formula; space group; system; measured; theory; remark; formation energy [eV/atom]
Pb₄SOSeTe; P2/m; -; -; DFT-PBEsol; -; -0.54
OsO2; P42/mnm; -; formation enthalpy = -70.4 kcal/mol (298 K); PW91; -; -1.00
gamma-tellurium dioxide; -; -; TeO2 (P41212): formation enthalpy = -322.7 kJ/mol; DFT-PBE; -; -1.03
rutile-type zirconia; P4₂/mnm; -; ZrO2 (monoclinic, P21/c): formation enthalpy = -1094.8 kJ/mol, or -3.7824 eV/atom (298 K); SevenNet-l3i5 (machine-learned potential); -; -3.29
LaYTa₂O₈; Cm; -; -; SevenNet-0 (machine-learned potential); -; -3.21
HfPtS₄; P2/m; two-dimensional crystal, 1-layer-thick film; -; rev-vdW-DF2; doubtful: it includes the strain energy of another functional's geometry; -1.02
Rb₄F₂BrCl; P4/m; -; -; DFT-r2SCAN; -; -2.43
Ba₆HfTiO₁₀; I4̄2m; -; -; DFT (LDA); doubtful: it includes the strain energy of another functional's geometry; -3.13
Ge₃Si; C2/m; -; -; DFT (LDA); doubtful: it includes the strain energy of another functional's geometry; 0.01
GeCr₂SiTe₆; R3; -; -; vdW-DF2; doubtful: it includes the strain energy of another functional's geometry; -0.03
Li₃Al₂GaO₆; P31m; -; -; PW91; doubtful: it includes the strain energy of another functional's geometry; -2.31
HfTiV₂O₈; P2; -; -; DFT-r2SCAN; doubtful: it includes the strain energy of another functional's geometry; -3.08
MgCd₂Hg₃S₆; Cm; -; -; PBEsol+D3(BJ); doubtful: it includes the strain energy of another functional's geometry; -0.59
CdScInSe₄; P222; -; -; DFT (LDA); -; -0.84
TiMoSi₂; Pmn2₁; -; -; DFT-PBEsol; -; -0.59
Rb2CdCl4; I4/mmm; -; -; DFT-PBE; doubtful: it includes the strain energy of another functional's geometry; -1.67
TiPtSe₃Te; Cm; two-dimensional crystal, 1-layer-thick film; -; PBE+D3(BJ); -; -0.53
TaNbN₂; Imm2; -; -; DFT (LDA); -; -1.55
TiWGe₂Si₂; F222; -; -; DFT (LDA); doubtful: it includes the strain energy of another functional's geometry; -0.33
Ge₂SSe; P2₁/m; -; -; r²SCAN+rVV10; doubtful: it includes the strain energy of another functional's geometry; -0.26
In₄Se₃ (tetraindium triselenide); Pnnm; -; -; DFT-PBEsol; doubtful: it includes the strain energy of another functional's geometry; -0.40
Ru₃RhCo₂Al₆; Cmmm; -; -; PET-OMat-S (machine-learned potential); -; -0.72
Sc₄SeS₅; -; two-dimensional crystal; -; DFT-PBE; -; -1.73
Co₄Ni₃Cu₅; Pmm2; -; -; PET-OMat-S (machine-learned potential); -; 0.08
BaCaZnN₂; Cmcm; -; -; DFT-PBE; -; -0.49
PtPdZn₂; Cmcm; -; -; DFT-PBEsol; -; -0.58
Al₃InP₂As₂; Fmm2; -; -; PET-OMAD-S+D3(BJ) (machine-learned potential); -; -0.36
NbC (niobium carbide); F4̄3m; -; NbC (Fm-3m): formation enthalpy = -141 kJ/mol; revPBE; doubtful: it includes the strain energy of another functional's geometry; -0.08
HfTa₃O₈; C2/m; -; -; optB88-vdW; -; -3.11
Ga₂Te₂Se; Cc; -; -; DFT-PBE; -; -0.43
Pt₅SSe₇Te₂; Cm; -; -; optB88-vdW; doubtful: it includes the strain energy of another functional's geometry; -0.33
wurtzite indium antimonide; -; -; InSb (zincblende, F-43m): formation enthalpy = -29.3 kJ/mol (298 K); SCAN; doubtful: it includes the strain energy of another functional's geometry; -0.17